Computed values

compound; space group; case; theory; remark; result; measured
CaLaPt4; #216; -; r²SCAN; -; lattice constant a 7.741 Å; -
Ga5AlP3As3; P3m1; Hg substituting for Ga (site 1 of 5), 1 in 15; r²SCAN; -; "lattice constant a 3.939 Å; lattice constant c 19.43 Å; mean distance from the doped site to its 4 nearest neighbours 2.571 Å; change in volume per atom 1.074 %"; -
La3ScZn4; #123; -; r²SCAN; -; "lattice constant a 3.537 Å; lattice constant c 15.45 Å"; -
Ti5C4N; R-3m; -; r²SCAN; -; "lattice constant a 3.049 Å; lattice constant c 37.27 Å"; -
Pb7S5SeTe; #8; -; HSE06; -; "lattice constant a 7.437 Å; lattice constant b 4.294 Å; lattice constant c 24.69 Å"; -
Sn3PtS5Se3; #6; substitutional Br impurity at the S site (Br_S) (site 1 of 5), 1 in 10; r²SCAN+D3(BJ); -; "lattice constant a 6.409 Å; lattice constant b 3.732 Å; lattice constant c 11.96 Å; mean distance from the doped site to its 3 nearest neighbours 2.860 Å; change in volume per atom 2.147 %"; -
Sn2GeSi3N8; #160; substitutional Zr impurity at the Sn site (Zr_Sn) (6-fold site), 1 in 4; r²SCAN; -; "lattice constant a 5.811 Å; lattice constant c 14.65 Å; mean distance from the doped site to its 6 nearest neighbours 2.131 Å; change in volume per atom 0.725 %"; -
Ta3Ni; #223; -; r²SCAN; -; "lattice constant a 5.065 Å; density 15.37 g/cm³; mean distance to the nearest neighbour 2.607 Å; mean distance from Ta to its 14 nearest neighbours 2.943 Å"; -
w-BN; -; substitutional Fe impurity at the B site (Fe_B), 1 in 36; HSE06; -; "lattice constant a 2.556 Å; lattice constant c 4.223 Å; mean distance from the doped site to its 4 nearest neighbours 1.812 Å; change in volume per atom 2.493 %"; -
In3Ga2P4As; I-4m2; Zn substituting for In (next to 2 As and 2 P), 1 in 9; r²SCAN; -; "lattice constant a 4.018 Å; lattice constant c 29.13 Å; mean distance from the doped site to its 4 nearest neighbours 2.411 Å; change in volume per atom -1.801 %"; -
LaRhSi; #198; substitutional Ge impurity at the Si site (Ge_Si), 1 in 8; r²SCAN; -; "lattice constant a 6.404 Å; mean distance from the doped site to its 3 nearest neighbours 2.406 Å; change in volume per atom 0.525 %"; -
HfRh2Zn; #225; substitutional Cu impurity at the Rh site (Cu_Rh), 1 in 16; r²SCAN; -; "lattice constant a 6.226 Å; mean distance from the doped site to its 8 nearest neighbours 2.681 Å; change in volume per atom -0.073 %"; -
AuAg3In2; #156; substitutional Mg impurity at the Ag site (Mg_Ag) (site 4 of 6), 1 in 24; r²SCAN; -; "lattice constant a 3.053 Å; lattice constant c 29.36 Å; mean distance from the doped site to its 12 nearest neighbours 3.024 Å; change in volume per atom 0.218 %"; -
Ga2Al3As5; #8; -; r²SCAN; -; "lattice constant a 13.31 Å; lattice constant b 4.014 Å; lattice constant c 9.827 Å"; -
CdSiP2 chalcopyrite; -; substitutional Pb impurity at the Cd site (Pb_Cd), 1 in 10; HSE06; -; "lattice constant a 5.755 Å; lattice constant c 10.42 Å; mean distance from the doped site to its 4 nearest neighbours 2.798 Å; change in volume per atom 1.536 %"; -
BaSb2Al2O7; #155; substitutional Ga impurity at the Al site (Ga_Al), 1 in 8; r²SCAN; -; "lattice constant a 5.466 Å; lattice constant c 24.08 Å; mean distance from the doped site to its 4 nearest neighbours 1.838 Å; change in volume per atom 0.644 %"; -
A15 Nb3Te; -; substitutional B impurity at the Te site (B_Te), 1 in 8; r²SCAN; -; "lattice constant a 5.233 Å; mean distance from the doped site to its 12 nearest neighbours 2.829 Å; change in volume per atom -1.971 %"; -
La4Ag3Zn; #123; substitutional Au impurity at the Zn site (Au_Zn), 1 in 4; r²SCAN; -; "lattice constant a 3.799 Å; lattice constant c 15.23 Å; mean distance from the doped site to its 8 nearest neighbours 3.241 Å; change in volume per atom 0.121 %"; -
Nb4O5; #137; -; r²SCAN; -; "lattice constant a 6.661 Å; lattice constant c 4.811 Å"; a = 6.651, c = 4.814 Å (diffraction)
Mn2Fe2Ni3; #160; substitutional Re impurity at the Mn site (Re_Mn) (next to 6 Mn and 6 Ni), 12.5% Re; r²SCAN; doubtful; "lattice constant a 2.586 Å; lattice constant c 43.32 Å; mean distance from the doped site to its 12 nearest neighbours 2.566 Å; change in volume per atom -0.457 %"; -
D019 MoIr3; -; -; r²SCAN; -; "lattice constant a 5.511 Å; lattice constant c 4.396 Å"; a = 5.487, c = 4.385 Å (polycrystal, X-ray powder diffraction)
Ti3Ta2Nb2Ru7; #6; -; r²SCAN; -; "lattice constant a 7.148 Å; lattice constant b 3.077 Å; lattice constant c 9.702 Å"; -
YNiZn11; P-1; -; r²SCAN; -; "lattice constant a 4.996 Å; lattice constant b 6.668 Å; lattice constant c 6.676 Å"; -
Ca3MoO6; #148; -; HSE06; -; "lattice constant a 9.334 Å; lattice constant c 10.95 Å"; -
TiV5Sn2; #115; substitutional Al impurity at the Sn site (Al_Sn), 1 in 8; r²SCAN; -; "lattice constant a 4.998 Å; lattice constant c 4.903 Å; mean distance from the doped site to its 12 nearest neighbours 2.690 Å; change in volume per atom -0.982 %"; -
Ni3ZnO7; #148; -; HSE06; -; "lattice constant a 7.345 Å; lattice constant c 14.31 Å; density 5.266 g/cm³; mean distance to the nearest neighbour 1.841 Å; mean distance from Zn to its 4 nearest neighbours 1.960 Å"; -
SmBiO2Br2; #99; -; PBEsol; -; "lattice constant a 3.907 Å; lattice constant c 7.958 Å; density 7.532 g/cm³; mean distance to the nearest neighbour 2.590 Å; mean distance from Sm to its 4 nearest neighbours 2.313 Å"; -
SrLa2ZrO6; #146; substitutional Ti impurity at the Zr site (Ti_Zr), 1 in 4; HSE06; -; "lattice constant a 5.980 Å; lattice constant c 15.22 Å; mean distance from the doped site to its 6 nearest neighbours 2.010 Å; change in volume per atom -1.670 %"; -
In2Al4N5As; #156; -; r²SCAN; -; "lattice constant a 3.361 Å; lattice constant c 16.97 Å"; -
HgIn4Sb4Se; #8; -; PBEsol; -; "lattice constant a 7.888 Å; lattice constant b 4.619 Å; lattice constant c 18.64 Å; density 6.048 g/cm³; mean distance to the nearest neighbour 2.756 Å; mean distance from Hg to its 4 nearest neighbours 2.780 Å"; -
Laves phase RbBi2; -; K atom occupying a Rb lattice site, 25% K; r²SCAN; doubtful: the k-mesh, or the interpolation on it, may be too coarse; "lattice constant a 9.632 Å; mean distance from the doped site to its 16 nearest neighbours 3.997 Å; change in volume per atom 0.868 %"; -
galena (PbS); Fm-3m; Mg substituting for Pb, 3.7% Mg; HSE06; -; "lattice constant a 5.945 Å; mean distance from the doped site to its 6 nearest neighbours 2.740 Å; change in volume per atom -1.195 %"; -